DFT results

Compound & Symmetry & Theory & Formation energy [eV/atom] & experiment \\
\hline
Al3SnO6 & No. 148 & r2SCAN & -2.46 & - \\
Ca3Ni2Sn7 & No. 65 & r2SCAN+rVV10 & -0.47 & - \\
Sr2NiUO6 & No. 14 & HSEsol & -2.95 & - \\
Sn2O(PO4)2 & No. 12 & r2SCAN & -2.14 & - \\
CaCdO2 & No. 166 & r2SCAN & -2.25 & - \\
aluminum antimonide (AlSb) & - & r2SCAN & -0.28 & formation enthalpy -50.4 kJ/mol (298 K) \\
palladium silicide (Pd2Si) & No. 139 & r2SCAN & -0.62 & Pd2Si (P-62m): formation enthalpy -240 kJ/mol, or -0.828 eV/atom (298 K) \\
monoclinic indium tantalate & - & r2SCAN+rVV10 & -2.69 & - \\
KMn3O6 & No. 8 & r2SCAN+U & -1.97 & - \\
NbPd7 & No. 139 & r2SCAN & -0.29 & - \\
ScTa2Al4 & No. 139 & r2SCAN & -0.39 & - \\
dichromium carbide (Cr2C) & No. 162 & r2SCAN & 0.02 & - \\
Pb2Mn2CrO9 & No. 2 & r2SCAN+U & -1.73 & - \\
BaPd2Sn & No. 59 & r2SCAN+rVV10 & -0.75 & - \\
Ba2Zn6Ge3 & No. 189 & r2SCAN & -0.36 & - \\
Ge3Te4 & Fd-3m & r2SCAN & 0.06 & - \\
Mg(SH)I & No. 186 & r2SCAN & -0.94 & - \\
beta-tellurium trioxide & - & r2SCAN+rVV10 & -1.01 & formation enthalpy -348 kJ/mol (298 K) \\
SrGd2Se4 & I-42d & r2SCAN & -2.18 & - \\
BiTeSe & No. 12 & r2SCAN & -0.28 & - \\
ZnInAlSe4 & No. 82 & r2SCAN+rVV10 & -0.86 & - \\
LiHg3 & No. 194 & r2SCAN & -0.21 & formation enthalpy -110 kJ/mol (give or take 0.022, at 291 K) \\
Bi2Ge2O7 & No. 12 & HSE06 & -1.46 & - \\
AuSn3Se2 & No. 164 & r2SCAN+rVV10 & -0.29 & - \\